First-principles data

Compound	Symmetry	Case	Method	Remark	Result	measured
NaLaSn2O6	C2/m	-	MACE-MPA-0 (machine-learned potential)	-	incompressibility 47 GPa	-
manganese aluminum	Pm-3m	-	WC	-	calculated energy gap 0.00 eV	-
ScCu2InO4	C2/m	+2% biaxial strain in the (010) plane	DFT (r2SCAN)	-	calculated energy gap 1.32 eV	-
TiW	Pm-3m	+1% biaxial strain in the (001) plane	DFT (r2SCAN)	-	cell volume per atom 16.0 Å3/atom	-
HfZrC2	R-3m	-	DFT (r2SCAN)	-	cell volume per atom 12.8 Å3/atom	-
Ge6SSe3Te2	Cm	-	DFT-PBEsol	-	lattice parameter a 7.135 angstrom; lattice parameter b 3.984 angstrom; c lattice constant 19.43 angstrom; crystal density 5.776 g/cc; average nearest-neighbour interatomic distance 2.652 angstrom; angle between the a and c axes of the conventional cell 91.19 degrees	-
DyNi2Ga3	P6/mmm	-	DFT-PBE	-	lattice parameter a 9.001 angstrom; c lattice constant 4.064 angstrom	-
Ge2CO2	I-4m2	-	PBE+D3	without LO-TO splitting	maximum zone-center phonon frequency (no LO-TO splitting) 777 cm-1	-
Ta3VS10	Pmm2	-	DFT-PBE	-	d_max from Ta to its first coordination shell 2.672 angstrom	-
delafossite YCuO2	R-3m	+1% uniaxial strain along [0001]	GW (G₀W₀@PBE)	-	calculated min. direct gap 3.755 eV	-
magnesium carbodiimide	R-3m	-	TASK	-	hole conductivity effective mass (directional harmonic mean) 1.226 m0	-
GeSiO4	Cmmm	-	DFT-PBE	-	hole conductivity effective mass (directional harmonic mean) 1.319 m0	-
berndtite (tin(IV) sulfide)	P-3m1	-	PBE+D3(BJ)	-	second-order elastic constant C33 30.09 GPa; second-order elastic constant C44 11.24 GPa; Poisson's ratio (Voigt–Reuss–Hill average) 0.232	C33 = 39 GPa (2H (also labelled 1T), trigonal berndtite, single crystal, 295 K, rho*v_L^2 from time-domain Brillouin scattering velocity)
CoVTe4	P-6m2	-	SevenNet-0 (machine-learned potential)	doubtful: it includes the strain energy of another functional's geometry	formation enthalpy -0.24 eV per atom	-
SiGe	P6_3/mmc	-	GFN1-xTB (tight binding)	-	density of states within about 0.2 eV of the Fermi energy 0.496 states/eV per atom; mean Fermi speed 6.301 10⁵ m/s; ΔE (vs. Imm2 phase) 380.1 meV per atom	-
VAlO3	R-3	-4.5% biaxial strain in the (0001) plane	DFT-PBEsol	-	lattice parameter a 4.624 angstrom; c lattice constant 14.12 angstrom; crystal density 4.797 g/cc; average nearest-neighbour interatomic distance 1.845 angstrom; minimum first-shell distance around V 1.955 angstrom; d_max from V to its first coordination shell 2.010 angstrom	-
Ti3Hf2W3Si8	Pmm2	-	DFT-PBE	-	formation enthalpy -0.29 eV per atom	-
Ru3Ir2Co	C2/m	-1% biaxial strain in the (100) plane	DFT-PBEsol	-	lattice parameter a 8.823 angstrom; lattice parameter b 2.633 angstrom; c lattice constant 7.355 angstrom; crystal density 16.01 g/cc; average nearest-neighbour interatomic distance 2.581 angstrom; minimum first-shell distance around Co 2.569 angstrom	-
chalcopyrite zinc silicon diarsenide	I-42d	-	WC	-	calculated energy gap 1.04 eV	band gap = 1.74 eV (chalcopyrite, 298 K, pseudodirect)
Ta2PAsO10	Pm	at 10 GPa	PET-OMAD-S (machine-learned potential)	-	cell volume per atom 11.6 Å3/atom	-
Cs2LiInI6	P4/mmm	-	PW91	doubtful: it includes the strain energy of another functional's geometry	formation enthalpy -1.29 eV per atom	-
Hf5NbN6	C2/m	+2% uniaxial strain along [100]	MACE-MPA-0 (machine-learned potential)	-	cell volume per atom 11.7 Å3/atom	-
BaMgSn2O6	P4/mmm	-	DFT-PBEsol	-	cell volume per atom 13.3 Å3/atom	-
LiLaBi2O7	I-4m2	+3.6% shear strain between [100] and [001]	PET-MAD-S 1.6 (machine-learned potential)	-	energy difference ΔE with respect to the unstrained lattice 1.565 meV per atom; shearing stress 0.967 GPa	-